Calculated properties

formula  symmetry  method  volume [Å³ per atom]  experiment
TlGeCl3  P212121  r2SCAN+rVV10  28.3  -
Ti8O15  C2/m  DFT-PBEsol  11.1  Ti8O15 (P-1): volume = 10.51 Å³/atom (diffraction)
Mn15KSe15I  Cm  DFT-HSE06  27.2  -
Pd2Li3H3  Pmmm  DFT-r2SCAN  10.4  -
TiBa3O5  P4/ncc  DFT-r2SCAN  17.9  -
Pd2YSi  Pnma  DFT-r2SCAN  17.5  -
Mo2WO6  I4/m  r2SCAN+U  14.8  -
NH4TlGe2Cl6  P21  r2SCAN+rVV10  20.5  -